Calculated properties

[HSE06+D3] Al6SSe5 (P3m1, no. 156), -1.5% (0001) biaxial strain: lattice parameter along the a axis = 3.648 Å, unit-cell parameter c = 25.16 Å, volumetric mass density = 3.372 g/cm^3, avg. NN distance r_NN = 2.402 Å, shortest Se–X distance (X in the first shell) = 2.416 Å, longest center-to-vertex distance in the Se coordination polyhedron = 2.416 Å
[DFT-r2SCAN] AgCu (R-3m, no. 166), uniaxial [0001] strain of +0.75%: lattice parameter along the a axis = 2.772 Å, unit-cell parameter c = 13.20 Å, volumetric mass density = 9.728 g/cm^3, avg. NN distance r_NN = 2.720 Å, shortest Ag–X distance (X in the first shell) = 2.720 Å, longest center-to-vertex distance in the Ag coordination polyhedron = 2.772 Å [experimental value: unstrained AgCu (amorphous): density = 9.75 g/cm³ (metallic glass)]
[DFT-r2SCAN] Ge4Ni (P3121, no. 152), -1% (0001) biaxial strain: lattice parameter along the a axis = 6.038 Å, unit-cell parameter c = 7.817 Å, volumetric mass density = 7.047 g/cm^3, avg. NN distance r_NN = 2.460 Å, shortest Ge–X distance (X in the first shell) = 2.433 Å, longest center-to-vertex distance in the Ge coordination polyhedron = 3.037 Å
[DFT-r2SCAN] AlPd2Pt (Fmmm, no. 69), uniaxial [100] strain of +2%: lattice parameter along the a axis = 7.715 Å, cell length b = 7.637 Å, unit-cell parameter c = 7.978 Å, volumetric mass density = 12.29 g/cm^3, avg. NN distance r_NN = 2.564 Å, shortest Pd–X distance (X in the first shell) = 2.521 Å
[DFT-r2SCAN] Si2Sr3Zn4 (C2/m, no. 12): lattice parameter along the a axis = 11.72 Å, cell length b = 4.315 Å, unit-cell parameter c = 8.785 Å, volumetric mass density = 4.417 g/cm^3, avg. NN distance r_NN = 2.751 Å, conventional unit cell angle β = 100.8 °
[DFT-PBEsol] CuGd2O4 (I4/mmm, no. 139), at a pressure of 4 GPa: lattice parameter along the a axis = 3.833 Å, unit-cell parameter c = 11.64 Å, volumetric mass density = 8.581 g/cm^3, avg. NN distance r_NN = 2.105 Å, shortest O–X distance (X in the first shell) = 1.917 Å, longest center-to-vertex distance in the O coordination polyhedron = 2.246 Å [experimental value: CuGd2O4 (I4/mmm) at ambient pressure: a = 3.892, c = 11.878 Å (diffraction)]
[DFT-HSE06] Ba2Bi2O5 (Ima2, no. 46), -3% (001) biaxial strain: lattice parameter along the a axis = 15.53 Å, cell length b = 6.383 Å, unit-cell parameter c = 6.920 Å, volumetric mass density = 7.482 g/cm^3, avg. NN distance r_NN = 2.182 Å, shortest Bi–X distance (X in the first shell) = 2.035 Å
[DFT-r2SCAN] CuMnO2 (P-1, no. 2), +1% (001) biaxial strain: lattice parameter along the a axis = 2.907 Å, cell length b = 3.161 Å, unit-cell parameter c = 5.863 Å, volumetric mass density = 5.366 g/cm^3, avg. NN distance r_NN = 1.855 Å, shortest Mn–X distance (X in the first shell) = 1.930 Å [experimental value: CuMnO2 (P-1): a = 2.88 Å (2 K, neutron powder diffraction, on the paper's own axes); unstrained CuMnO2 (crednerite, C2/m): density = 5.49 g/cm³ (calculated from cell)]